Simulation summary

SevenNet-0 (machine-learned potential) predicts that A15 V3Ge (Pm-3n) has a volume of 13.5 Å³ per atom. When it is measured, the volume is 13.55 Å³/atom (diffraction).